trigonal Al3NPAs(11-20) surface (space group P3m1), film thickness 7.3 Å by SCAN => VBM depth below vacuum 5.51 eV
tetragonal Zn2SiGeAs4 (space group I-4) by PET-OMAD-S+D3(BJ) (machine-learned potential) => arithmetic mean of the Voigt and Reuss shear moduli 40.66 GPa, Young's modulus E in the Hill approximation 103.1 GPa, highest Γ-point phonon frequency of the simulation cell 392.1 1/cm, energy relative to the composition-weighted average of ZnGeAs2 and ZnSiAs2 in their I-42d forms 0.442 meV atom⁻¹, VRH Poisson's ratio 0.268, polycrystalline longitudinal sound velocity 4.968 km/s
A15 Mo3Al (space group Pm-3n), neutral v_Al center, 32-atom supercell, Mo-rich conditions by PET-OMAD-S (machine-learned potential) => E_f 3.16 eV
orthorhombic potassium iodide KI (space group Immm), Te_I center, 25% Te doping, -2.25% biaxial strain in the (110) plane by PBEsol => net μ_spin per cell 1 μ_B, highest spin moment of any atom 0.415 μ_B
HfTiSi4 (space group P2/c), (001) surface, 12.1 Å film by PBEsol => density of electronic states g(E) within roughly 0.2 eV on either side of the Fermi level 0.483 states/eV per atom
tetragonal CoPtNi intermetallic (space group I4mm), (110) facet, film thickness 5.6 Å by PET-OMat-S (machine-learned potential) => surface energy σ 2.22 J m⁻²
PtIn2, (111) film, about 15 Å thick by PBEsol => density of electronic states g(E) within roughly 0.2 eV on either side of the Fermi level 0.391 states/eV per atom
LuNi2B2C (space group I4/mmm) by SCAN => density of electronic states g(E) within roughly 0.2 eV on either side of the Fermi level 0.472 states/eV per atom
PtPdSe2S2 (space group P21/c), (001) surface, 11.2 Å film by PBEsol => surface energy σ 0.74 J m⁻²
2H-WS2 (space group P6_3/mmc), free-standing 2D crystal, 3-layer-thick film by PW91 => VBM depth below vacuum 5.29 eV [lab value: WS2 (R3m): ionisation energy = 5.74 eV (film, 1 layer)]
tetragonal WSi2(001) surface, film thickness 15.6 Å by AM05 => workfunction 4.42 eV [lab value: WSi2 (I4/mmm): work function = 4.7 eV (300 K)]
rhombohedral bismuth antimonide BiSb(11-20) surface (space group R3m), film thickness 13.3 Å by HSEsol => CBM depth below vacuum 4.30 eV
alpha-Fe(001) surface, film thickness 4.2 Å by PBEsol => mean NN distance 2.408 Å, slab thickness d between the centres of the outermost atoms 2.766 Å, minimum nearest-neighbour distance 2.408 Å
monoclinic AlGa3Sb2Bi2 (space group C2) by PET-OMat-S+D3(BJ) (machine-learned potential) => V/N 30.5 Å³/atom
orthorhombic TiMo intermetallic (space group Cmmm) by LDA => a-axis lattice constant 3.105 Å, lattice parameter b 4.595 Å, c-axis lattice parameter 4.195 Å, density 7.981 g cm⁻³, mean NN distance 2.609 Å, minimum nearest-neighbour distance 2.609 Å
L12 TaCo3 (space group Pm-3m), (111) surface, 8.3 Å film by PBE => workfunction 4.91 eV
orthorhombic titanium nickel germanide TiNiGe (space group Pnma), neutral v_Ni center, 24-site supercell, all Δμ = 0 relative to the elemental phases by MACE-MPA-0 (machine-learned potential) => E_f 1.47 eV
hP12-WB2 (space group P6_3/mmc), P_B center (site 2 of 3), on 1 of 32 sublattice sites by PBE => density of electronic states g(E) within roughly 0.4 eV on either side of the Fermi level 0.300 states/eV per atom
rhombohedral iron palladium silicide FePdSi4 (space group R-3m), neutral v_Fe center, simulation box of 24 atoms by r²SCAN => density of electronic states g(E) within roughly 0.4 eV on either side of the Fermi level 0.341 states/eV per atom
trigonal gallium aluminum arsenide GaAlAs2 (space group P3m1) by PBEsol => calculated VBM–CBM gap 0.71 eV
zinc-blende GaAs by PBEsol (remark: doubtful: the gap is so narrow that the bands may be crossed or inverted) => calculated VBM–CBM gap 0.02 eV [lab value: band gap = 1.5 eV (300 K)]
monoclinic molybdenum chromium boride MoCrB8 (space group C2/m) by PBE => density of electronic states g(E) within roughly 0.4 eV on either side of the Fermi level 0.126 states/eV per atom
hexagonal Gd2O3 (space group P-3m1), (0001) surface, 5.8 Å film by r²SCAN => highest spin moment of any atom 6.752 μ_B
hexagonal zirconium tantalum boride ZrTaB4 (space group P6/mmm), neutral O_i center, simulation box of 24 atoms by PBEsol => maximum host-atom displacement 0.220 Å